MS2 gives KV₂O₄(IO₃)₃ (space group Ima2) a formation energy of -1.25 eV per atom.
In experiments on CsErZnSe3 (Cmcm), the volume is 29.45 Å³/atom (153 K, diffraction). LAK gives CsErZnSe₃ (space group Cmcm) a volume of 30.9 Å³ per atom.
DFT (LDA) predicts that TmPt₂ (space group Fd-3m) has a formation energy of -1.15 eV per atom.
Experiment gives MnF2 (P42/mnm) a bulk modulus of 89.1 GPa (rutile, 293 K, isothermal, Hill average of single-crystal constants, pulse ultrasonic). r2SCAN+D3 gives rutile MnF₂ (remark: D3 may have made this false) a bulk modulus of 99 GPa.
Experimentally, Mg(OH)2 (P-3m1) has a formation enthalpy of -924.7 kJ/mol (trigonal, 298 K). BEEF-vdW, with its ensemble's spread gives brucite Mg(OH)₂ a formation energy of -1.73 eV per atom.
Experiment gives UO2 (Fm-3m) a formation enthalpy of -259.2 kcal/mol (fcc cubic). optB88-vdW gives uraninite (UO₂) a formation energy of -3.60 eV per atom.
As measured, Na2B4O7 (P-1) has a formation enthalpy of -777.7 kcal/mol (298 K, crystalline). DFT-r2SCAN predicts that alpha-Na₂B₄O₇ (space group P-1) has a formation energy of -2.53 eV per atom.
In experiments on BiVO4 (C2/c), the static permittivity is 68 (polycrystal, microwave measurement at 5 GHz). DFT-PBE gives tetragonal scheelite BiVO₄ a static dielectric constant of 84.5.
Experimentally, FeP4 (P21/c) has a band gap of 0.32 eV (monoclinic, 300 K, thermal gap, twice the resistivity activation energy, resistivity vs temperature). DD-r2SCANH gives α-FeP4 (space group P21/c) (on the r2SCAN structure) a calculated band gap of 1.69 eV.
Measurements on ZnSb (Pbca) find a shear modulus of 32.16 GPa (single crystal, 300 K, Hill average of ultrasonic elastic constants), a Young's modulus of 80.6 GPa (single crystal, 300 K, Hill average of ultrasonic elastic constants) and a Poisson's ratio of 0.253 (single crystal, 300 K, Hill average of ultrasonic elastic constants). vdW-DF-cx gives CdSb-type ZnSb an isotropic shear modulus of 30.5 GPa, an isotropic Young's modulus of 77.4 GPa, an isotropic Poisson's ratio of 0.267, an elastic constant C11 of 93.5 GPa, an elastic constant C12 of 34.5 GPa and an elastic constant C13 of 35.3 GPa.
G0W0 and the Bethe-Salpeter equation, for the lowest exciton, which may be dark or indirect predicts that rhombohedral AgTaO₃ (space group R3c) (r2SCAN-optimized structure) (remark: estimated for the indirect exciton, with the direct one at 3.53 eV) has a calculated optical gap of 3.41 eV.
In the lab, CuSO4 (Pnma) shows a = 8.396, b = 6.676, c = 4.827 Å (100 K, diffraction, on the paper's own axes). RPBE predicts that chalcocyanite (CuSO₄) (remark: it relaxed far from the starting structure) has a lattice constant a of 8.191 Å, a lattice constant b of 7.226 Å and a lattice constant c of 5.479 Å.
As measured, CsSc(SeO3)2 (Pnma) has a = 17.48, b = 5.604, c = 6.992 Å (298 K, diffraction, on the paper's own axes). PBE0 gives CsSc(SeO₃)₂ (space group Pnma) a lattice constant a of 17.879 Å, a lattice constant b of 5.621 Å and a lattice constant c of 7.130 Å.
As measured, Bi2Hg3S2Cl8 (C2/m) has a band gap of 3.26 eV (optical measurement). B3LYP gives Bi₂Hg₃S₂Cl₈ (space group C2/m) (structure from r2SCAN with the rVV10 vdW correction) a calculated band gap of 4.36 eV.
BLYP gives Ca₄GdO(BO₃)₃ (space group Cm) an electronic permittivity of 3.17.
Experimentally, Bi2Se3 (R-3m) has a Young's modulus of 110.2 GPa (Se-deficient, Bi-rich, c-axis-oriented film on InP(111), nanoindentation). DFT (LDA) gives rhombohedral Bi₂Se₃ an isotropic shear modulus of 26.1 GPa, an isotropic Young's modulus of 65.5 GPa, an isotropic Poisson's ratio of 0.253, an elastic constant C11 of 94.2 GPa, an elastic constant C12 of 26.9 GPa and an elastic constant C13 of 29.4 GPa.
Experimentally, VAl3 (I4/mmm) has a formation enthalpy of -111 kJ/mol (at 298 K, by calorimetry). BEEF-vdW predicts that D022 VAl₃ (space group I4/mmm) has a formation energy of -0.30 eV per atom.
In experiments on CoSb3 (Im-3), the band gap is 0.23 eV (skutterudite). DFT-r2SCAN gives skutterudite CoSb₃ a calculated least direct gap of 0.43 eV.
optB86b-vdW gives K₂Ca(CO₃)₂ (space group R-3m) a formation energy of -2.16 eV per atom.
optB88-vdW gives Co₂Al₅ (space group P6₃/mmc) a magnetic moment of 0.00 μB per atom.
As measured, Fe3O4 (Fd-3m) has a volume of 10.58 Å³/atom (293 K, diffraction). PBEsol, at 300 K with vibrations, on the crystal relaxed again in that predicts that magnetite (Fe₃O₄) has a volume of 10.2 Å³ per atom.
When NaSb (P21/c) is measured, the formation enthalpy is -66.2 kJ/mol. r2SCAN+rVV10 gives NaSb (space group P2₁/c) a formation energy of -0.44 eV per atom.
Experimentally, KTaO3 (Pm-3m) has a smallest direct gap of 4.15 eV (295 K, spectroscopic ellipsometry). DFT-HSE06 predicts that cubic KTaO₃ has a calculated least direct gap of 4.24 eV.
Experiment gives CoB (Pnma) a = 5.243, b = 3.037, c = 3.948 Å (diffraction, on the paper's own axes). BEEF-vdW predicts that CoB (space group Pnma) has a lattice constant a of 5.191 Å, a lattice constant b of 3.059 Å and a lattice constant c of 3.932 Å.